Simulation summary

| compound | space group | system | theory | remark | highest optical phonon frequency at Γ [cm⁻¹] | experiment |
|---|---|---|---|---|---|---|
| GeSSe | - | sheet | SCAN | without LO-TO splitting | 379 | - |
| Ga | Cmce | at 8 GPa | r2SCAN | without LO-TO splitting | 286 | Ga (Cmce) at ambient pressure: highest zone-centre phonon = 246 cm⁻¹ (Raman scattering) |
| rutile TiO2 | P42/mnm | +0.75% biaxial strain in the (001) plane | Buckingham (force field) | without LO-TO splitting | 848 | unstrained TiO2 (rutile, P42/mnm): highest zone-centre phonon = 24.78 THz (B2g mode, Raman scattering) |
| VNbCN | P3m1, #156 | - | PET-OMAD-S (machine-learned potential) | without LO-TO splitting | 701 | - |
| c-BN | - | biaxially strained by -1% in the (001) plane | PBE | without LO-TO splitting | 1051 | unstrained BN (F-43m): highest zone-centre phonon = 1054 cm⁻¹ |
| ordered InP0.2As0.8 | I-4, #82 | biaxially strained by -1% in the (001) plane | PBEsol | without LO-TO splitting | 308 | - |
| Rh-Pt-Cu compound RhPtCu6 | P-6m2, #187 | - | PET-OMat-S (machine-learned potential) | without LO-TO splitting | 240 | - |
| InScAl2N4 (indium scandium aluminum nitride) | P-42m, #111 | - | PBEsol | without LO-TO splitting | 662 | - |
| KCdSb (potassium cadmium antimonide) | P4/nmm, #129 | uniaxially strained by -0.75% along [110] | SevenNet-0+D3(BJ) (machine-learned potential) | without LO-TO splitting | 131 | - |
| HfV3O8 (hafnium vanadium oxide) | Immm, #71 | - | MACE-MPA-0 (machine-learned potential) | without LO-TO splitting | 747 | - |
| ZrTaC2 (zirconium tantalum carbide) | P4/mmm, #123 | - | r2SCAN | without LO-TO splitting | 620 | - |
| ordered Sn0.5Ge0.5O | P4/nmm, #129 | biaxially strained by +1.5% in the (001) plane | rev-vdW-DF2 | without LO-TO splitting | 508 | - |